DFT results

Within DFT-PBEsol, MoCu$_{2}$Co (Cmcm) is found to have an average volume per atom of 12 Å³ per atom.
Within HSE06+D3, Hf$_{4}$SnS$_{7}$Se$_{3}$ (P3m1) (+2.4% [11-20] uniaxial strain) is found to have an average volume per atom of 24 Å³ per atom.
C$_{2}$As$_{2}$F$_{12}$N$_{2}$Te$_{4}$ (P2$_{1}$/c) was studied in r²SCAN+D3(BJ), where its average volume per atom equals 18 Å³ per atom.
Ni$_{2}$AgCu$_{3}$Al$_{2}$ (R3m) was studied in DFT-PBEsol, where its average volume per atom equals 12 Å³ per atom.
Within PET-OMAD-S (machine-learned potential), Sn$_{4}$ZnTe$_{5}$ (I4) is found to have an average volume per atom of 29 Å³ per atom.
LaF$_{2}$I (R-3m) ((0001)-plane biaxial strain: +1.5%) was studied in HSE06+D3, where its average volume per atom equals 23 Å³ per atom.
Within MACE-MPA-0 (machine-learned potential), sodium lanthanum titanate (P4/mmm) (+1.6% [110] uniaxial strain) is found to have an average volume per atom of 12 Å³ per atom.
Ti$_{2}$Sn (P6$_{3}$/mmc) was studied in HISS, where its average volume per atom equals 18 Å³ per atom. Experimentally, Ti2Sn (P63/mmc) has a volume of 17.81 Å³/atom (diffraction).
CaPd$_{2}$GeSi (P4/nmm) was studied in MACE-MPA-0 (machine-learned potential), where its average volume per atom equals 19 Å³ per atom.
LaVS4 (I41/a) was studied in DFT-r2SCAN, where its average volume per atom equals 24 Å³ per atom.
Within DFT-PBEsol, LaCuGe (P63/mmc) is found to have an average volume per atom of 21 Å³ per atom.
HgN3 (P21/c) (at 2 GPa) was studied in HSE06+D3, where its average volume per atom equals 16 Å³ per atom.
Within DFT-r2SCAN, MgAu$_{8}$ (I4/mmm) is found to have an average volume per atom of 17 Å³ per atom.
ordered Cd$_{0.4}$Hg$_{0.4}$Zn$_{0.2}$Se (I-4m2) (+2% [001] uniaxial strain) was studied in PET-OMAD-S (machine-learned potential), where its average volume per atom equals 27 Å³ per atom.
Ge$_{3}$Si$_{6}$C$_{5}$ (R3m) (at 3 GPa) was studied in r²SCAN+rVV10, where its average volume per atom equals 13 Å³ per atom.
MnP-type molybdenum monoarsenide (Pnma) ((001)-plane biaxial strain: +2%) was studied in DFT-HSE06, where its average volume per atom equals 16 Å³ per atom.
Within DFT-r2SCAN, HfPdCuIn (F-43m) is found to have an average volume per atom of 17 Å³ per atom.
Within PET-OMAD-S (machine-learned potential), Cu$_{4}$CdAl (C2/m) is found to have an average volume per atom of 13 Å³ per atom.
Cr$_{2}$InC (R3m) was studied in MACE-MPA-0 (machine-learned potential), where its average volume per atom equals 13 Å³ per atom.
Within DFT-PBEsol, Mn$_{2}$CoInN (P4/mmm) ((001)-plane biaxial strain: -1%) is found to have an average volume per atom of 11 Å³ per atom.
SrAl$_{2}$ZrO$_{6}$ (R32) was studied in DFT-r2SCAN, where its average volume per atom equals 10 Å³ per atom.
Within r²SCAN+rVV10, MoVPt2Se8 (P2/m) is found to have an average volume per atom of 21 Å³ per atom.
Within rVV10, CHI$_{3}$ (P6$_{3}$) (at 8 GPa) is found to have an average volume per atom of 22 Å³ per atom.
Within PET-OMat-S (machine-learned potential), ordered Sn$_{0.5}$Ge$_{1.5}$C (P3m1) is found to have an average volume per atom of 17 Å³ per atom.